First-principles data

orthorhombic Cu3PS4 (space group #31) by DFT-PBE => volume 17.6 Å³/atom; vs measured: volume 17.52 Å³/atom (diffraction)
argyrodite (Ag8GeS6), geometry: r2SCAN by PBE0 => calculated least direct gap 2.20 eV; vs measured: band gap 1.39 eV (single crystal, photocurrent quantum yield spectra)